Calculated properties

Compound  Space group  System  Method  Remark  Result  observed
Bi2Sb4Se3Te6  -  2D sheet  PBE+D3(BJ)  -  valence band maximum below the vacuum level 5.1 eV  -
cubic Laves phase MgCu2  -  V_Cu^× center, supercell of 24 atoms  SCAN  -  density of states N(E) averaged over approximately E_F ± 0.4 eV 0.365 states/eV per atom  -
galena (PbS)  Fm-3m  neutral Pb vacancy, 32-atom cell  DFT (PBEsol)  -  calculated gap between the highest occupied and lowest unoccupied levels 0.000 eV; calculated widest DOS gap near the Fermi level E_F 0.273 eV  undoped PbS (Fm-3m): band gap = 0.41 eV (powder, diffuse reflectance)
rhombohedral indium monoselenide  -  2D sheet, 2L  DFT (LDA)  -  E_vac − E_CBM 5.0 eV  InSe (layered, R3m): electron affinity = 4.45 eV (few layers)
Sn2Pb2SiGe5  C2  -  DFT (PBEsol)  -  density of states N(E) averaged over approximately E_F ± 0.4 eV 0.101 states/eV per atom; energy of mixing ΔE_mix (reference states: Sn2Si3Ge5 and Sn2Pb3Ge5, both in space group C2) 8.276 meV per atom  -
ordered Cd0.5Hg0.5Te  R3m  In_Hg center, on 1 of 7 sublattice sites  DFT (PBE)  doubtful  energy of substitution -0.2 eV  -
Zr3Ni3Sb4  I-43d  Sb_i^× center, vs. pure elements, 40 atoms/cell  MACE-MPA-0 (machine-learned potential)  -  formation energy E_f 3.8 eV  -
InGaAl2N4(11-20) surface  P3m1  4.8 Å thick layer  DFT (PBEsol)  -  E_vac − E_CBM 4.3 eV  -
NbSi2 (niobium disilicide)  P3212  V_Nb^× center, supercell of 27 atoms  DFT (PBEsol)  -  density of states N(E) averaged over approximately E_F ± 0.4 eV 0.325 states/eV per atom  -
GaAl3P2As2  Pm  Si_Ga center, on 1 of 4 sublattice sites  DFT (r2SCAN)  doubtful  M_tot per cell 0.165 μB; highest spin moment of any atom 0.026 μB  -
Mg3SSeTe  P3m1  -  DFT (PBEsol)  -  atomic volume 27 Å³ per atom  -
Ti2NbTaSi4  Pmmm  -  DFT (PBE)  -  density of states N(E) averaged over approximately E_F ± 0.4 eV 0.560 states/eV per atom  -
Te (tellurium)  Cmmm  (100) surface, 11.3 Å thick layer  DFT (PBEsol)  -  mean NN distance 3.069 Å; slab thickness between the outermost nuclei 8.600 Å; shortest nearest-neighbor distance 3.050 Å  -
In3AsSb2(100) surface  I-4m2  9.2 Å thick layer  LAK  -  valence band maximum below the vacuum level 4.8 eV  -
BiNbTe4  Pmn21  -  PBE+D3(BJ)  -  formation energy -0.2 eV per atom  -
HfSn3Se8  P2/m  -  PBE+D3(BJ)  -  density of states N(E) averaged over approximately E_F ± 0.4 eV 0.150 states/eV per atom  -
Y3Al2InN6  P31m  O substituting for N (next to 1 In and 3 Y), 16.7% O  DFT (PBEsol)  -  a 6.201 Å; c 5.324 Å; doped-site bond distance d_avg, averaged over the 4 nearest neighbours 2.193 Å; relative change in volume per atom -0.091 %  -
α-mercurous molybdate  C2/c  -  r²SCAN+rVV10  -  m_e* 0.60 m0  -
CsAuIBr2  Fmmm  -  SevenNet-l3i5 (machine-learned potential)  doubtful  maximum zone-centre vibrational frequency of the computational cell 213.8 cm-1; energy of mixing ΔE_mix (reference states: CsAuBr3 and CsAuI3, both in space group I4/mmm) -4.921 meV per atom  -
PtPdSi  I-4m2  -  DFT (r2SCAN)  -  formation energy -0.7 eV per atom  -
In2Ga3AlN6  Pm  Al_Ga^× center (site 3 of 3), supercell of 24 atoms  hybrid DFT (HSE06)  -  calculated widest DOS gap near the Fermi level E_F 1.741 eV; calculated gap between the highest occupied and lowest unoccupied levels 1.741 eV  -
ordered WTe1.5S0.5  Cm  -  r²SCAN+rVV10  -  average interlayer distance d 7.187 Å  -
maslovite (PtBiTe)  -  Te_Bi^× center, supercell of 24 atoms  DFT (r2SCAN)  -  avg. 1NN radial relaxation around the defect (+ outward, − inward) -0.040 Å; maximum host-atom displacement 0.060 Å  -
Bi4S4Br3Cl  Pm  -  PET-MAD-S 1.6+D3(BJ) (machine-learned potential)  -  atomic volume 27 Å³ per atom  -
LuZrAu4  C2/m  -  AM05  doubtful: it includes the strain energy of another functional's geometry  formation energy -0.8 eV per atom  -
InBTeF4(110) surface  F-43m  13.6 Å thick layer  DFT (PBE)  doubtful: the cells may differ in a second way, such as a distortion that only some of them made, so their differences needn't come from the stated change  mean NN distance 1.774 Å; slab thickness between the outermost nuclei 21.67 Å; shortest nearest-neighbor distance 1.349 Å  -
HfZrTi2N4  Pmmm  neutral Hf-on-Zr antisite, 32-atom cell, from the pure elements  DFT (PBEsol)  -  formation energy E_f 0.0 eV  -
Mn3Sn(0001) surface  P63/mmc  4.2 Å thick layer  DFT (PBEsol)  -  mean NN distance 2.521 Å; slab thickness between the outermost nuclei 3.008 Å; shortest nearest-neighbor distance 2.446 Å  -
CdZnO2  -  (11-20) film, about 8 Å thick (on the ordered crystal's own axes)  DFT (PBEsol)  -  E_vac − E_CBM 5.0 eV  -
PtPd2NiSiGe3  Pm  -  DFT (PBE)  -  atomic volume 16 Å³ per atom  -
beta-gallium oxide(001) surface  C2/m  5.6 Å thick layer  DFT (PBEsol)  -  surface energy per unit area 0.9 J m⁻²  -
Hf5C2N3  I4/mmm  -  PET-MAD-S 1.6 (machine-learned potential)  -  lowest ω_opt(Γ) (< 0 if imaginary) 79.59 cm-1  -